Compound; Space group; System; Theory; Calculated band gap [eV]; observed
ordered Cd0.25Zn0.75O; No. 115; fixed MgZn3O4 cell; BLYP; 0.55; Cd0.25Zn0.75O (alloy, P63mc): band gap = 2.46 eV (film, near-band-edge luminescence)